Relaxed structures from a DFT study of W on La's site in LaAlO3 (R-3c)

They can include metastable forms and reference structures, such as a clean host or a free molecule. Learned potentials proposed many of the starting structures, and made any amorphous part.

A periodic cell (Al16La15O48W, charge +3), relaxed in r2SCAN with forces of up to 0.44 eV/Å left:
80
Lattice="-5.3688 3.0997 8.7405 -5.3688 -3.0997 -8.7405 0 -6.1993 8.7405" pbc="T T T"
O -5.988 -4.111 -5.676
W -5.211 -2.772 -4.857
O -5.056 -4.457 -3.43
O -6.619 -2.525 -3.413
O -4.151 -2.13 -3.207
Al -5.358 -3.116 -2.027
La -5.365 -6.248 -1.057
O -6.644 -4.078 -1.139
La -2.664 -1.534 -1.086
O -3.967 -3.726 -0.973
O -5.633 -1.569 -1.049
La -8.113 -1.541 -1.042
Al -5.417 -0.01 0.037
Al -0.027 -0.012 -0.001
Al -2.666 -4.651 0.052
O -5.223 -7.701 0.942
O -1.618 -0.595 0.854
O -7.844 -3.1 1.048
O -9.45 -0.964 0.966
La -5.407 -3.133 1.148
O -4.218 -0.978 1.073
O -6.794 -5.581 1.183
O -4.053 -5.318 1.201
O -6.858 -0.561 1.242
O -2.401 -3.071 1.261
Al -2.786 -1.43 2.076
Al -5.363 -6.279 2.168
Al -8.154 -1.595 2.182
O -9.303 -2.662 3.2
O -6.477 -7.497 3.283
O -4.114 -7.154 3.317
La -8.044 -4.663 3.264
La -2.711 -4.678 3.273
O -3.866 -2.487 3.304
O -6.657 -2.203 3.306
La -5.388 -0.004 3.261
O -3.006 -0.029 3.256
O -5.507 -4.764 3.362
O -8.668 -0.129 3.442
Al -2.722 1.5 4.338
Al -2.654 -7.713 4.402
Al -10.582 -3.13 4.414
Al -5.354 -3.1 4.4
O -1.417 -3.497 5.318
O -7.83 -6.229 5.393
O -2.558 -6.139 5.377
O -6.802 0.642 5.401
O -9.454 -3.989 5.512
O -4.085 -3.947 5.506
O -6.753 -3.768 5.511
La -7.958 -1.607 5.524
O -5.252 -1.533 5.464
La -2.773 -1.525 5.505
O -4.027 0.886 5.517
La -5.39 -6.066 5.583
Al -2.69 -4.621 6.543
Al -8.049 -4.663 6.572
Al -5.38 0 6.559
O -1.226 -5.262 7.484
O -9.322 -5.59 7.586
O -3.961 -5.579 7.64
O -6.682 -0.877 7.643
O -5.545 1.55 7.593
O -6.661 -5.313 7.681
O -8.215 -3.104 7.681
La -5.367 -3.072 7.711
O -2.814 -3.128 7.685
O -3.984 -0.685 7.666
Al -2.685 -1.571 8.755
La -8.096 -4.664 9.789
La -2.704 -4.656 9.796
O -5.191 -4.644 9.823
O -6.759 -2.46 9.809
La -5.323 0.01 9.805
O -4.092 -2.182 9.866
Al -5.386 -3.097 10.916
O -6.735 -4.071 11.94
O -3.949 -3.731 12.029
O -5.623 -1.516 12.04
La -5.337 -3.125 14.232

A periodic cell (Al16La15O48W, charge +1, atomic moments summing to 1.9 μB), relaxed in r2SCAN with forces of up to 0.15 eV/Å left:
80
Lattice="-5.3688 3.0997 8.7405 -5.3688 -3.0997 -8.7405 0 -6.1993 8.7405" pbc="T T T"
W -5.138 -3.889 -5.738
Al -8.02 -1.565 -4.377
Al -2.764 -1.55 -4.37
O -5.214 -4.393 -3.695
O -6.769 -2.219 -3.162
O -4.007 -2.066 -3.079
Al -5.366 -3.052 -2.256
O -6.684 -4.072 -1.283
O -4.036 -3.948 -1.184
La -8.023 -1.549 -1.136
La -2.732 -1.521 -1.132
La -5.354 -6.212 -1.035
O -5.479 -1.666 -0.904
Al -5.362 -9.273 0.018
Al -8.028 -4.662 -0.02
O -5.191 -7.627 0.958
O -7.862 -3.022 0.967
O -2.532 -2.977 0.951
O -6.677 -5.418 1.051
La -5.328 -3.139 1.075
O -3.905 -0.7 1.055
O -4.006 -5.249 1.182
O -9.418 -0.799 1.153
O -6.681 -0.587 1.264
O -1.128 -0.585 1.483
Al -7.956 -1.582 2.137
Al -5.364 -6.231 2.205
Al -2.685 -1.529 2.208
O -9.457 -2.48 3.095
O -4.022 -2.465 3.138
O -6.776 -7.014 3.171
O -3.991 -6.813 3.322
La -8.011 -4.715 3.281
O -5.527 -4.668 3.335
La -2.722 -4.688 3.286
O -6.754 -2.274 3.34
O -1.274 -2.29 3.269
La -5.312 0.012 3.303
O -8.534 -0.123 3.38
O -2.867 -0.086 3.427
Al -5.355 -3.097 4.368
O -7.996 -6.092 5.347
La -5.402 -6.227 5.408
O -2.456 -6.12 5.381
O -3.979 -3.883 5.406
O -5.207 -1.5 5.377
O -6.741 0.691 5.389
O -9.373 -3.781 5.471
La -8.016 -1.554 5.496
La -2.683 -1.52 5.459
O -6.684 -3.751 5.58
O -1.306 -3.68 5.632
O -4.053 0.925 5.589
Al -5.378 -0.018 6.545
Al -8.055 -4.654 6.565
Al -2.689 -4.653 6.569
O -9.428 -5.582 7.544
O -4.088 -5.566 7.471
O -6.697 -0.944 7.545
La -5.35 -3.165 7.62
O -6.75 -5.481 7.663
O -4.023 -0.766 7.669
O -1.415 -5.458 7.772
O -8.151 -3.202 7.774
O -2.84 -3.184 7.758
O -5.555 1.477 7.775
Al -5.354 -6.192 8.738
Al -8.049 -1.56 8.721
O -5.226 -4.562 9.703
La -5.395 -0.133 9.707
O -6.694 -2.31 9.841
La -8.07 -4.635 9.851
La -2.658 -4.622 9.882
O -3.991 -2.18 9.974
Al -5.377 -3.131 10.93
O -6.756 -4.11 11.881
O -4.065 -3.907 12.035
O -5.522 -1.667 12.164
Al -5.389 -0.1 13.156
La -5.358 -3.155 14.217

A periodic cell (Al16La15O48W, charge -1), relaxed in r2SCAN with forces of up to 0.17 eV/Å left:
80
Lattice="-5.3688 3.0997 8.7405 -5.3688 -3.0997 -8.7405 0 -6.1993 8.7405" pbc="T T T"
W -4.753 -2.496 -5.772
Al -7.999 -1.621 -4.38
O -4.26 -2.303 -3.6
O -5.445 -4.76 -3.167
O -6.926 -2.412 -3.068
Al -5.393 -3.125 -2.261
O -3.874 -3.794 -1.271
O -5.279 -1.543 -1.156
La -5.377 -6.197 -1.109
La -8.06 -1.605 -1.111
La -2.694 -1.552 -1.052
O -6.561 -3.921 -0.914
Al -2.691 -4.653 -0.005
Al -5.372 -0.004 -0.002
Al -0.022 -0.032 0.025
O -6.863 -0.77 0.94
O -1.538 -0.747 0.923
O -4.209 -5.305 0.968
O -8.187 -3.067 1.046
O -5.389 -7.731 1.07
La -5.368 -3.072 1.086
O -2.738 -3.095 1.063
O -4.184 -0.854 1.204
O -6.888 -5.481 1.275
O -9.604 -0.733 1.389
Al -5.386 -6.137 2.175
Al -8.08 -1.578 2.203
Al -2.662 -1.549 2.21
O -6.596 -2.298 3.124
O -3.851 -6.826 3.177
O -1.281 -2.394 3.165
O -5.4 -4.686 3.339
La -8.079 -4.642 3.301
La -2.671 -4.623 3.286
O -2.821 -0.06 3.321
O -8.006 -0.009 3.295
La -5.346 -0.015 3.284
O -6.425 -7.239 3.386
O -9.229 -2.49 3.412
O -3.929 -2.446 3.37
Al -5.391 -3.099 4.38
Al -0.01 -3.081 4.366
O -8.007 -6.189 5.393
O -1.478 -3.88 5.351
O -6.855 -3.772 5.379
La -2.635 -1.565 5.407
La -8.118 -1.543 5.424
O -5.426 -1.516 5.409
O -4.194 0.894 5.376
La -5.379 -6.207 5.477
O -2.767 -6.228 5.513
O -9.526 -3.968 5.601
O -4.166 -3.917 5.613
O -6.885 0.72 5.651
Al -8.044 -4.66 6.562
Al -2.683 -4.663 6.582
Al -5.371 -0.025 6.571
O -6.57 -5.374 7.522
O -1.196 -5.419 7.526
O -3.873 -0.796 7.457
O -9.257 -5.568 7.742
O -8.059 -3.126 7.686
La -5.369 -3.093 7.652
O -2.593 -3.129 7.682
O -3.891 -5.46 7.807
O -6.559 -0.88 7.784
O -5.288 1.477 7.754
Al -2.702 -1.566 8.741
O -4.19 -2.272 9.695
La -8.043 -4.676 9.823
O -5.421 -4.667 9.859
La -2.638 -4.707 9.893
La -5.403 0.018 9.9
O -6.865 -2.372 9.999
Al -5.359 -3.114 10.935
O -3.829 -3.821 11.882
O -5.317 -1.588 12.048
O -6.533 -3.945 12.203
Al -8 -4.626 13.16
La -5.337 -3.09 14.225

A periodic cell (Al16La15O48W, charge -1, atomic moments summing to 1.8 μB), relaxed in r2SCAN with forces of up to 0.16 eV/Å left:
80
Lattice="-5.3688 3.0997 8.7405 -5.3688 -3.0997 -8.7405 0 -6.1993 8.7405" pbc="T T T"
Al -5.341 -3.097 -8.663
W -6.22 -3.332 -5.157
O -5.206 -4.473 -3.532
O -6.758 -2.383 -3.286
O -3.978 -2.12 -3.127
Al -5.333 -3.101 -2.211
O -6.638 -4.087 -1.172
O -3.99 -3.893 -1.156
La -5.326 -6.228 -1.062
La -8.056 -1.534 -1.079
La -2.678 -1.546 -1.142
O -5.521 -1.64 -1.031
O -5.175 -7.623 0.914
O -7.881 -3.056 0.982
O -2.505 -3.028 0.953
O -9.275 -0.807 0.962
O -3.971 -0.806 0.98
La -5.403 -3.118 1.062
O -6.769 -5.505 1.157
O -4.072 -5.216 1.168
O -6.646 -0.668 1.19
O -1.243 -0.618 1.397
Al -2.749 -1.606 2.109
Al -5.341 -6.276 2.205
Al -8.071 -1.528 2.189
O -9.342 -2.547 3.143
O -4.056 -2.493 3.101
O -6.613 -7.319 3.231
O -3.895 -6.841 3.248
La -2.692 -4.668 3.259
La -8.048 -4.613 3.256
O -6.706 -2.354 3.27
O -1.375 -2.308 3.313
La -5.421 0.004 3.268
O -2.925 0.002 3.265
O -5.539 -4.771 3.395
O -8.006 -0.064 3.359
Al -8.071 1.534 4.344
Al -10.702 -3.086 4.362
Al -5.367 -3.108 4.362
O -5.227 -1.454 5.324
La -5.345 -6.252 5.409
O -7.875 -6.1 5.353
O -2.513 -6.108 5.377
O -3.992 -3.875 5.411
La -8.061 -1.508 5.398
O -9.367 -3.822 5.463
La -2.678 -1.556 5.474
O -6.715 0.78 5.487
O -6.685 -3.703 5.594
O -1.276 -3.727 5.625
O -4.061 0.995 5.551
Al -8.039 -4.635 6.562
Al -2.685 -4.643 6.566
Al -5.367 0.005 6.557
O -9.43 -5.577 7.488
O -4.067 -5.561 7.492
O -6.68 -0.966 7.534
O -3.988 -0.73 7.623
O -1.393 -5.46 7.739
O -6.726 -5.428 7.67
La -5.381 -3.105 7.654
O -8.181 -3.203 7.787
O -2.84 -3.182 7.756
O -5.541 1.475 7.79
Al -5.361 -6.206 8.714
Al -8.04 -1.565 8.726
Al -2.686 -1.567 8.736
O -5.197 -4.589 9.744
La -2.656 -4.66 9.844
O -6.737 -2.356 9.848
La -8.075 -4.697 9.892
O -4.073 -2.134 9.9
La -5.34 0.063 9.858
Al -5.363 -3.077 10.921
O -6.64 -4.016 11.954
O -3.967 -3.762 12.003
O -5.524 -1.592 12.124
Al -2.746 -4.566 13.13
La -5.403 -3.073 14.212

A periodic cell (Al16La15O48W, charge -3), relaxed in r2SCAN with forces of up to 0.20 eV/Å left:
80
Lattice="-5.3688 3.0997 8.7405 -5.3688 -3.0997 -8.7405 0 -6.1993 8.7405" pbc="T T T"
Al -5.384 -3.106 -8.687
W -4.909 -4.147 -5.386
Al -2.737 -1.574 -4.38
O -5.454 -4.583 -3.282
O -4.056 -2.131 -3.154
O -6.827 -2.278 -3.146
Al -5.393 -3.071 -2.2
La -5.389 -6.182 -1.061
O -6.647 -4.058 -1.134
O -3.983 -3.866 -1.142
La -2.661 -1.597 -1.094
La -8.068 -1.539 -1.125
O -5.471 -1.622 -0.977
Al -8.05 -4.636 -0.016
O -7.818 -2.967 0.845
O -5.335 -7.654 0.954
O -2.661 -3.053 1.029
O -1.523 -0.658 0.983
O -6.801 -0.495 1.038
O -6.761 -5.432 1.149
O -4.087 -5.323 1.092
La -5.306 -3.136 1.058
O -9.46 -0.819 1.203
O -4.159 -0.812 1.202
Al -7.871 -1.551 2.073
Al -5.376 -6.255 2.208
Al -2.698 -1.514 2.194
O -8.9 -2.622 3.094
O -6.416 -2.206 3.056
O -3.92 -6.872 3.216
O -6.7 -7.005 3.276
La -7.999 -4.716 3.265
O -5.405 -4.696 3.345
La -2.718 -4.652 3.266
O -3.901 -2.492 3.323
O -1.394 -2.263 3.287
O -8.141 -0.088 3.331
La -5.361 0.023 3.293
O -2.844 -0.014 3.335
Al -8.026 -7.749 4.349
Al -5.36 -3.08 4.361
Al -0.122 -3.188 4.476
La -5.37 -6.256 5.415
O -8.047 -6.124 5.39
O -2.606 -6.127 5.355
O -6.845 -3.711 5.38
La -8.207 -1.556 5.356
O -5.301 -1.484 5.373
La -2.658 -1.48 5.414
O -1.5 -3.737 5.507
O -6.771 0.779 5.521
O -4.104 0.91 5.466
O -9.547 -3.891 5.578
O -4.169 -3.93 5.593
Al -2.712 -4.668 6.578
Al -8.05 -4.634 6.55
Al -5.387 -0.018 6.567
O -6.567 -5.367 7.482
O -1.23 -5.399 7.539
O -3.949 -0.77 7.546
O -3.904 -5.643 7.65
La -5.385 -3.051 7.637
O -6.656 -0.891 7.644
O -9.286 -5.569 7.686
O -8.107 -3.174 7.738
O -5.411 1.506 7.711
O -2.786 -3.2 7.787
Al -5.356 -6.171 8.717
Al -8.035 -1.555 8.73
O -5.238 -4.535 9.695
La -8.153 -4.659 9.897
La -2.641 -4.676 9.879
O -6.793 -2.353 9.92
O -4.074 -2.115 9.887
La -5.34 0.096 9.988
Al -5.371 -3.085 10.912
O -6.645 -4.043 11.982
O -3.985 -3.827 11.957
O -5.495 -1.596 12.142
La -5.386 -3.153 14.23

A periodic cell (Al16La15O48W, charge -2, atomic moments summing to 0.9 μB), relaxed in r2SCAN:
80
Lattice="-5.3688 3.0997 8.7405 -5.3688 -3.0997 -8.7405 0 -6.1993 8.7405" pbc="T T T"
W -4.918 -3.903 -5.462
Al -8.012 -1.564 -4.396
O -5.345 -4.601 -3.385
O -6.814 -2.309 -3.15
O -4.034 -2.129 -3.154
Al -5.374 -3.081 -2.216
O -3.978 -3.868 -1.154
La -5.376 -6.192 -1.064
O -6.641 -4.048 -1.133
La -2.668 -1.578 -1.098
La -8.051 -1.545 -1.126
O -5.462 -1.628 -0.985
Al -5.384 -9.285 0.025
O -5.324 -7.648 0.953
O -2.64 -3.055 1.036
O -7.922 -3.001 0.956
O -1.509 -0.665 0.963
O -4.1 -5.3 1.095
La -5.322 -3.125 1.067
O -6.788 -0.56 1.058
O -6.778 -5.428 1.156
O -9.455 -0.78 1.196
O -4.144 -0.824 1.195
Al -7.929 -1.549 2.105
Al -5.376 -6.243 2.204
Al -2.668 -1.519 2.188
O -6.559 -2.253 3.135
O -3.92 -6.865 3.216
O -1.246 -2.26 3.248
O -6.686 -7.021 3.272
La -8.018 -4.706 3.271
O -5.431 -4.687 3.343
La -2.709 -4.663 3.265
O -9.233 -2.586 3.271
O -3.904 -2.485 3.307
O -8.162 -0.057 3.305
La -5.345 0.016 3.281
O -2.827 -0.041 3.336
Al -2.719 -7.749 4.362
Al -5.372 -3.093 4.375
Al -0.067 -3.209 4.45
La -5.372 -6.257 5.418
O -8.018 -6.138 5.388
O -2.581 -6.123 5.356
O -6.851 -3.706 5.408
La -8.153 -1.5 5.386
O -5.288 -1.492 5.374
La -2.652 -1.492 5.418
O -1.492 -3.702 5.489
O -6.766 0.755 5.508
O -4.092 0.902 5.46
O -9.547 -3.933 5.596
O -4.164 -3.939 5.578
Al -2.703 -4.658 6.568
Al -8.05 -4.64 6.556
Al -5.372 -0.019 6.557
O -6.579 -5.379 7.509
O -1.226 -5.379 7.533
O -3.906 -5.632 7.648
La -5.381 -3.078 7.641
O -6.646 -0.898 7.642
O -3.943 -0.758 7.557
O -9.28 -5.582 7.681
O -8.116 -3.172 7.742
O -5.406 1.506 7.705
O -2.79 -3.191 7.778
Al -5.353 -6.187 8.722
Al -8.039 -1.558 8.735
Al -2.694 -1.547 8.735
O -5.25 -4.559 9.709
La -8.123 -4.654 9.877
La -2.64 -4.676 9.876
O -6.798 -2.36 9.918
O -4.097 -2.123 9.885
La -5.359 0.111 9.904
Al -5.374 -3.094 10.914
O -3.969 -3.842 11.949
O -6.639 -4.061 11.981
O -5.503 -1.643 12.157
La -5.372 -3.156 14.227

A periodic cell (Al16La15O48W, charge -2, atomic moments summing to 2.6 μB), relaxed in r2SCAN with forces of up to 0.17 eV/Å left:
80
Lattice="-5.3688 3.0997 8.7405 -5.3688 -3.0997 -8.7405 0 -6.1993 8.7405" pbc="T T T"
W -5.021 -3.845 -5.558
Al -8.013 -1.564 -4.393
Al -2.733 -1.555 -4.375
O -5.284 -4.54 -3.471
O -6.827 -2.292 -3.131
O -4.035 -2.098 -3.134
Al -5.365 -3.077 -2.233
O -6.634 -4.066 -1.169
O -3.963 -3.89 -1.187
La -5.374 -6.193 -1.075
La -2.68 -1.562 -1.1
La -8.052 -1.544 -1.107
O -5.472 -1.646 -0.964
O -5.329 -7.625 0.925
O -7.914 -3 0.953
O -2.641 -3.049 1.011
O -1.5 -0.664 0.974
O -6.761 -5.412 1.139
O -4.096 -5.288 1.095
La -5.336 -3.12 1.077
O -6.804 -0.551 1.103
O -9.468 -0.779 1.189
O -4.144 -0.822 1.187
Al -7.961 -1.575 2.149
Al -5.376 -6.241 2.203
Al -2.685 -1.52 2.178
O -3.916 -6.839 3.219
O -1.26 -2.252 3.236
O -6.561 -2.239 3.168
O -6.732 -6.95 3.267
La -8.006 -4.727 3.269
O -5.425 -4.676 3.343
La -2.693 -4.656 3.276
O -9.191 -2.663 3.293
O -3.905 -2.486 3.296
La -5.348 0.014 3.279
O -2.868 -0.039 3.336
O -8.251 -0.086 3.35
Al -5.356 -3.096 4.375
La -5.374 -6.262 5.408
O -8.028 -6.134 5.399
O -2.556 -6.117 5.351
O -6.831 -3.701 5.435
O -5.28 -1.5 5.382
La -2.638 -1.485 5.411
O -1.457 -3.664 5.497
La -8.074 -1.54 5.451
O -6.778 0.721 5.497
O -4.096 0.907 5.471
O -9.528 -3.912 5.616
O -4.141 -3.936 5.569
Al -2.69 -4.654 6.562
Al -8.048 -4.65 6.568
Al -5.36 -0.019 6.555
O -6.587 -5.401 7.519
O -1.23 -5.384 7.531
O -3.916 -5.632 7.635
O -6.652 -0.925 7.615
O -3.944 -0.76 7.567
O -9.287 -5.586 7.68
La -5.352 -3.105 7.657
O -5.431 1.499 7.702
O -8.099 -3.18 7.75
O -2.787 -3.199 7.786
Al -5.36 -6.194 8.73
Al -8.039 -1.565 8.74
Al -2.686 -1.55 8.732
Al -0.019 -6.182 8.752
O -5.247 -4.561 9.709
La -8.134 -4.659 9.88
La -2.626 -4.678 9.89
O -6.792 -2.353 9.924
O -4.089 -2.13 9.892
La -5.368 0.088 9.883
Al -5.377 -3.1 10.92
O -6.661 -4.091 11.964
O -3.99 -3.851 11.961
O -5.509 -1.652 12.168
Al -5.381 -0.085 13.165
La -5.37 -3.145 14.219

A periodic cell (Al16La15O48W, atomic moments summing to 0.9 μB), relaxed in r2SCAN with forces of up to 0.20 eV/Å left:
80
Lattice="-5.3688 3.0997 8.7405 -5.3688 -3.0997 -8.7405 0 -6.1993 8.7405" pbc="T T T"
W -4.752 -2.516 -5.791
Al -5.38 -6.176 -4.37
Al -7.996 -1.626 -4.381
O -4.275 -2.332 -3.66
O -5.455 -4.767 -3.157
O -6.927 -2.417 -3.07
Al -5.396 -3.128 -2.266
O -3.872 -3.789 -1.279
O -5.27 -1.539 -1.173
La -5.382 -6.189 -1.12
La -8.057 -1.615 -1.119
La -2.69 -1.548 -1.037
O -6.56 -3.915 -0.904
Al -2.691 -4.649 -0.004
Al -5.374 -0.003 -0.008
Al -0.024 -0.032 0.014
O -6.874 -0.767 0.939
O -4.209 -5.307 0.97
O -1.53 -0.718 0.954
O -5.355 -7.756 1.124
O -8.192 -3.071 1.066
La -5.364 -3.059 1.08
O -2.731 -3.087 1.056
O -4.184 -0.851 1.195
O -6.897 -5.495 1.27
O -9.631 -0.735 1.419
Al -5.403 -6.114 2.162
Al -8.073 -1.583 2.202
Al -2.663 -1.546 2.213
O -6.602 -2.275 3.141
O -3.876 -6.888 3.165
O -1.291 -2.404 3.17
O -5.404 -4.696 3.337
La -8.093 -4.627 3.307
La -2.669 -4.611 3.291
O -2.829 -0.063 3.323
O -8.061 0.023 3.271
La -5.329 -0.015 3.29
O -6.392 -7.292 3.368
O -9.237 -2.444 3.434
O -3.937 -2.45 3.357
Al -5.386 -3.101 4.379
Al -7.975 1.573 4.44
O -1.471 -3.896 5.348
O -7.991 -6.19 5.385
O -6.847 -3.773 5.382
La -2.644 -1.567 5.413
O -5.412 -1.52 5.417
O -4.196 0.901 5.38
La -5.382 -6.21 5.48
O -2.774 -6.24 5.514
La -8.091 -1.562 5.457
O -9.516 -3.969 5.6
O -4.156 -3.925 5.596
O -6.886 0.703 5.648
Al -8.038 -4.665 6.561
Al -2.683 -4.662 6.578
Al -5.367 -0.023 6.575
O -6.574 -5.369 7.531
O -1.196 -5.399 7.547
O -3.874 -0.782 7.468
La -5.354 -3.09 7.637
O -8.058 -3.123 7.685
O -2.6 -3.12 7.669
O -9.255 -5.571 7.753
O -3.894 -5.453 7.804
O -6.56 -0.883 7.784
O -5.302 1.481 7.76
Al -2.704 -1.561 8.74
O -4.191 -2.279 9.691
La -8.015 -4.662 9.796
O -5.421 -4.667 9.863
La -2.676 -4.691 9.873
La -5.405 0.004 9.895
O -6.87 -2.37 10.006
Al -5.357 -3.11 10.937
O -3.819 -3.818 11.881
O -5.305 -1.579 12.041
O -6.536 -3.94 12.206
La -5.324 -3.08 14.228

A periodic cell (Al16La15O48W, atomic moments summing to 2.7 μB), relaxed in r2SCAN with forces of up to 0.18 eV/Å left:
80
Lattice="-5.3688 3.0997 8.7405 -5.3688 -3.0997 -8.7405 0 -6.1993 8.7405" pbc="T T T"
W -4.814 -2.501 -5.704
O -4.263 -2.344 -3.62
O -5.443 -4.775 -3.15
O -6.922 -2.428 -3.084
Al -5.398 -3.134 -2.25
O -3.874 -3.789 -1.267
O -5.291 -1.535 -1.171
La -5.384 -6.189 -1.115
La -8.057 -1.615 -1.119
La -2.687 -1.559 -1.046
O -6.559 -3.919 -0.91
Al -2.688 -4.643 -0.008
Al -5.368 -0.005 -0.012
Al -0.012 -0.041 0.036
O -6.89 -0.737 0.936
O -1.549 -0.731 0.933
O -4.191 -5.327 0.97
O -8.141 -3.088 1.08
La -5.368 -3.062 1.085
O -2.731 -3.097 1.066
O -5.295 -7.784 1.161
O -6.88 -5.533 1.236
O -4.197 -0.86 1.194
O -9.658 -0.815 1.397
Al -5.388 -6.115 2.159
Al -8.095 -1.571 2.194
Al -2.664 -1.548 2.211
O -3.886 -6.829 3.219
O -1.31 -2.422 3.18
O -6.605 -2.225 3.155
O -8.11 0.056 3.223
O -5.44 -4.671 3.304
La -8.091 -4.637 3.296
La -2.662 -4.599 3.291
O -2.838 -0.057 3.313
La -5.332 -0.014 3.293
O -6.43 -7.274 3.366
O -9.228 -2.472 3.435
O -3.946 -2.445 3.356
Al -5.392 -3.098 4.375
Al -0.011 -3.081 4.369
Al -2.645 1.476 4.365
O -7.99 -6.2 5.404
O -1.467 -3.899 5.357
O -6.851 -3.776 5.37
La -8.098 -1.566 5.449
La -2.637 -1.561 5.408
O -5.384 -1.54 5.441
O -4.195 0.897 5.376
O -2.734 -6.258 5.543
La -5.383 -6.204 5.484
O -9.522 -3.984 5.607
O -4.155 -3.959 5.572
O -6.883 0.669 5.606
Al -8.035 -4.664 6.553
Al -2.678 -4.665 6.582
Al -5.367 -0.021 6.57
O -6.567 -5.347 7.538
O -3.874 -0.757 7.485
O -1.181 -5.362 7.578
La -5.339 -3.075 7.626
O -2.63 -3.104 7.644
O -8.052 -3.12 7.678
O -5.326 1.506 7.716
O -9.234 -5.564 7.778
O -3.888 -5.461 7.801
O -6.562 -0.867 7.782
Al -2.698 -1.562 8.739
O -4.181 -2.271 9.697
La -7.961 -4.631 9.751
O -5.412 -4.665 9.858
La -2.67 -4.702 9.877
La -5.399 0.018 9.9
O -6.862 -2.388 9.984
Al -5.349 -3.106 10.936
O -3.827 -3.813 11.887
O -5.319 -1.582 12.039
O -6.546 -3.944 12.184
Al -7.975 -4.62 13.167
La -5.332 -3.082 14.232

A periodic cell (Al16La15O48W, charge +3), relaxed in r2SCAN with forces of up to 0.18 eV/Å left:
80
Lattice="-5.3688 3.0997 8.7405 -5.3688 -3.0997 -8.7405 0 -6.1993 8.7405" pbc="T T T"
O -4.73 -3.3 -6.383
W -5.781 -3.193 -5.004
O -4.373 -2.389 -3.756
O -5.482 -4.512 -3.471
O -6.834 -2.411 -3.173
Al -5.386 -3.098 -2.132
O -3.895 -3.842 -1.32
La -5.359 -6.183 -1.098
La -8.039 -1.582 -1.117
O -5.259 -1.567 -1.112
La -2.675 -1.526 -1.088
O -6.58 -3.934 -0.967
Al -8.059 -4.65 0.02
Al -5.368 0 -0.003
O -5.481 -7.591 0.819
O -1.542 -0.652 0.867
O -4.155 -5.287 0.956
O -8.245 -2.959 1.033
O -6.936 -0.741 0.953
La -5.304 -3.139 1.093
O -2.667 -3.077 1.07
O -6.85 -5.403 1.322
O -4.164 -0.797 1.268
Al -5.292 -6.271 2.143
Al -2.658 -1.552 2.131
Al -7.894 -1.624 2.322
O -3.731 -6.907 2.98
O -6.474 -2.43 3.084
O -1.045 -2.017 3.147
La -2.694 -4.72 3.251
La -8.037 -4.63 3.293
O -7.735 -0.086 3.346
La -5.345 0.002 3.286
O -6.341 -7.447 3.384
O -5.308 -4.808 3.382
O -9.125 -2.463 3.443
O -3.815 -2.424 3.383
O -2.424 -0.07 3.373
Al -10.683 -3.118 4.34
Al -5.339 -3.143 4.369
Al -2.713 1.559 4.411
O -1.475 -3.783 5.281
O -8.045 -6.169 5.376
O -2.86 -6.233 5.393
O -6.816 -3.801 5.377
O -5.419 -1.51 5.389
O -4.149 0.853 5.375
La -5.35 -6.173 5.474
La -2.794 -1.659 5.535
La -7.976 -1.558 5.48
O -9.539 -3.892 5.635
O -4.139 -3.865 5.621
O -6.869 0.808 5.667
Al -2.696 -4.666 6.521
Al -8.038 -4.659 6.565
Al -5.371 -0.005 6.576
O -1.232 -5.455 7.348
O -6.587 -5.426 7.511
O -3.92 -0.804 7.516
O -8.008 -3.147 7.694
La -5.387 -3.128 7.668
O -2.571 -3.138 7.689
O -6.587 -0.857 7.736
O -9.247 -5.592 7.823
O -3.901 -5.471 7.758
O -5.215 1.505 7.851
Al -0.143 -6.097 8.635
Al -8.037 -1.557 8.722
O -4.133 -2.285 9.726
La -8.012 -4.641 9.809
O -5.434 -4.647 9.811
La -2.686 -4.613 9.786
La -5.381 -0.066 9.811
O -6.809 -2.353 9.947
Al -5.346 -3.11 10.912
O -3.813 -3.893 11.862
O -5.31 -1.536 12.009
O -6.509 -3.916 12.159
Al -8.045 -4.675 13.012
La -5.372 -3.092 14.147

A periodic cell (Al16La15O48W, charge +2, atomic moments summing to 0.9 μB), relaxed in r2SCAN with forces of up to 0.13 eV/Å left:
80
Lattice="-5.3688 3.0997 8.7405 -5.3688 -3.0997 -8.7405 0 -6.1993 8.7405" pbc="T T T"
W -5.9 -3.408 -5.023
O -4.356 -2.521 -3.784
O -5.605 -4.617 -3.307
O -6.79 -2.468 -3.277
Al -5.402 -3.115 -2.141
O -3.954 -3.852 -1.259
O -5.239 -1.525 -1.209
La -5.338 -6.208 -1.068
La -2.688 -1.542 -1.085
La -8.074 -1.531 -1.045
O -6.664 -3.838 -0.93
Al -2.679 -4.628 0.002
Al -5.352 0 0.003
O -5.246 -7.574 0.868
O -9.167 -0.659 0.9
O -2.58 -2.972 1.038
O -4.114 -5.203 1.061
O -6.569 -0.946 1.074
O -3.876 -0.655 1.099
O -8.216 -3.114 1.215
La -5.429 -3.123 1.151
O -6.812 -5.472 1.276
O -1.023 -0.591 1.625
Al -5.303 -6.275 2.182
Al -2.727 -1.566 2.223
Al -8.09 -1.444 2.183
O -3.793 -6.823 3.1
O -4.125 -2.383 3.204
O -7.751 0.085 3.182
O -6.405 -7.52 3.297
La -2.713 -4.696 3.287
La -8.052 -4.648 3.294
O -6.877 -2.416 3.334
O -9.721 -1.76 3.297
La -5.383 0.021 3.262
O -5.452 -4.775 3.384
O -1.415 -2.25 3.422
O -2.623 -0.124 3.468
Al -5.417 -3.124 4.4
Al -0.037 -3.12 4.409
Al -2.726 1.536 4.407
O -7.955 -6.174 5.344
O -9.33 -3.708 5.402
La -8.035 -1.518 5.439
O -5.39 -1.498 5.408
O -2.859 -6.29 5.52
La -5.372 -6.203 5.466
O -1.31 -4.023 5.48
O -4.002 -3.829 5.473
O -4.137 0.885 5.49
O -6.677 -3.85 5.563
La -2.844 -1.635 5.597
O -6.887 0.764 5.58
Al -8.05 -4.64 6.546
Al -2.716 -4.682 6.598
Al -5.42 -0.002 6.596
O -9.472 -5.456 7.456
O -3.995 -0.769 7.62
O -6.769 -5.512 7.664
O -4.093 -5.322 7.68
O -8.083 -3.148 7.733
La -5.429 -3.127 7.697
O -2.585 -3.098 7.665
O -6.669 -0.866 7.676
O -1.439 -5.562 7.761
O -5.46 1.509 7.806
Al -10.67 -6.154 8.825
Al -2.713 -1.562 8.796
La -8.039 -4.633 9.821
La -2.634 -4.629 9.826
O -4.098 -2.367 9.756
La -5.366 0.018 9.845
O -5.478 -4.67 9.878
O -6.776 -2.297 9.939
Al -5.354 -3.086 10.937
O -3.875 -3.902 11.915
O -5.233 -1.427 11.966
O -6.557 -3.785 12.194
Al -8.093 -4.663 13.023
La -5.43 -3.129 14.269
